| formula | symmetry | case | theory | remark | result | lab value |
|---|---|---|---|---|---|---|
| Hf6Ga2C | P4/mmm | - | PBEsol | - | elastic stiffness constant C33 193.1 GPa; elastic stiffness constant C44 74.60 GPa; Poisson's ratio (Hill) 0.273; aggregate compressional wave velocity VP 4.319 km/s; aggregate shear-wave velocity VS 2.414 km/s; θD from the mean sound velocity 304.5 K | - |
| VSiC2 | P3m1 | ε = +1% along [11-20], all other strain components zero | MACE-MPA-0 (machine-learned potential) | - | strain-induced change in total energy 1.066 meV per atom; tension-positive uniaxial stress 3.086 GPa | - |
| spinel CdGa2O4 | Fd-3m | pressurized to 4 GPa | OFR2 | - | conduction-band effective mass 0.21 m_e | - |
| ZrCo5 | F-43m | -1.2% uniaxial strain along [111] | EAM (force field) | - | strain-induced change in total energy 1.179 meV per atom; tension-positive uniaxial stress -2.506 GPa | - |
| Au2Ni3B2 | C2/m | - | r2SCAN | - | DOS near EF (about ±0.2 eV) 0.361 states/eV per atom | - |
| TlSbF6 | R-3 | - | PBEsol | - | formation energy per atom -2.26 eV atom⁻¹ | - |
| MgHf2Pt4Zn | R-3m | +2.4% strain applied along the [0001] axis | PBEsol | - | V/N 16.5 Å3/atom | - |
| RuSb | Pnma | under biaxial strain of +1.6% in the (010) plane | r2SCAN | - | V/N 18.6 Å3/atom | unstrained RuSb (Pnma): volume 18.15 Å³/atom (diffraction) |
| CaCd2S3 | C2/m | with the lattice vectors of CaMg2S3 | r2SCAN | - | aggregate shear-wave velocity VS 2.945 km/s; θD from the mean sound velocity 365.2 K | - |
| kyanite (Al2SiO5) | P-1 | +2% biaxial strain in the (001) plane, other dimensions held | HSE06 | doubtful: a label or description may not fit the structure that was computed | calculated Eg^dir 7.392 eV | unstrained Al2SiO5 (kyanite, P-1): band gap 9.4 eV (300 K, normal-incidence specular reflectance) |
| K2AuCuSe2 | C2/m | with the lattice vectors of Rb2AuCuSe2 | PBEsol | - | calculated bandgap 1.27 eV | - |
| Ga2GeN | P6_3/mmc | pressurized to 12 GPa | BEEF-vdW | - | calculated bandgap 0.00 eV | - |
| Fe3N | P6_322 | - | PBEsol | - | net magnetization 1.45 μB/atom | saturation moment per atom 1.51 μB (average per Fe atom) |
| Ag6Si2O7 | P2/c | +3% strain applied along the [010] axis | GW (G₀W₀@PBEsol) | - | optical absorption threshold at 10 per micron 2.631 eV; spectral reflectance at 589 nm 17.52 %; n at 589 nm 2.433; absorption index k at 589 nm 0.121; n at 193 nm 2.031; absorption index k at 193 nm 0.840 | - |
| C10H2CuF12O4 | P-1 | pressurized to 1 GPa | r2SCAN+D3(BJ) | without LO-TO splitting | maximum zone-center phonon frequency (no LO-TO splitting) 3290 cm⁻¹ | - |
| Ba2Hg2PBiO | Cm | - | LDA | doubtful: the cells may differ in a second way, such as a distortion that only some of them made, so their differences needn't come from the stated change | calculated bandgap 0.00 eV | - |
| MnFeCo3Ni3 | P4mm | - | SCAN | - | net magnetization 1.68 μB/atom | - |
| Ag2YGaGeO6 | C2 | pressurized to 3 GPa | PBEsol | - | V/N 13.6 Å3/atom | - |
| ScAgLiAl | F-43m | - | BLYP | - | formation energy per atom -0.38 eV atom⁻¹ | - |
| Nb8Mo6FeNi | Fmmm | pressurized to 12 GPa | PET-MAD-S 1.6 (machine-learned potential) | - | V/N 15.2 Å3/atom | - |
| Ti2TaRu3 | Cmmm | - | r2SCAN | - | DOS near EF (about ±0.2 eV) 0.577 states/eV per atom | - |
| La4MoSbSe2 | P2/m | - | PBEsol | - | net magnetization 0.13 μB/atom | - |
| TiSe | P-6m2 | - | GFN1-xTB (tight binding) | - | V/N 18.3 Å3/atom | TiSe (P63/mmc): volume 17.06 Å³/atom (diffraction) |
| Sc4SbS3 | Pmm2 | - | r2SCAN-L | - | DOS near EF (about ±0.2 eV) 0.518 states/eV per atom | - |
| C2H10N2O5 | P2_12_12 | ε_biax = +2.4% in the (100) plane, all other strains zero | HSE06+D3 | - | ⟨dNN⟩ 1.096 Å; shortest H–X distance (X in the first shell) 0.983 Å; longest center-to-vertex distance in the H coordination polyhedron 1.037 Å | - |
| TiNi5 | Cmmm | under biaxial strain of -1.5% in the (001) plane | LDA | - | calculated bandgap 0.00 eV | - |
| B5P2As2Sb | R3m | - | r2SCAN | - | formation energy per atom -0.08 eV atom⁻¹ | - |
| C7H4Br2O | P2_1/m | under biaxial strain of +3% in the (010) plane | rVV10 | - | calculated bandgap 1.84 eV | - |
| MnFeCd | Pnma | - | SevenNet-l3i5 (machine-learned potential) | - | formation energy per atom 0.32 eV atom⁻¹ | - |
| BaAl2ZrO6 | P2_1/c | - | vdW-DF-C09 | - | directionally averaged hole effective mass (harmonic mean) 1.429 m_e | - |
| bcc Si | Im-3m | - | PBEsol | - | V/N 14.3 Å3/atom | Si (Fd-3m): volume 20.02 Å³/atom (diffraction) |
| Fe3Co2Ni7 | C2 | under biaxial strain of +2% in the (001) plane | PET-OMat-S (machine-learned potential) | - | strain-induced change in total energy 10.42 meV per atom; mean in-plane stress (negative in compression) 7.296 GPa | - |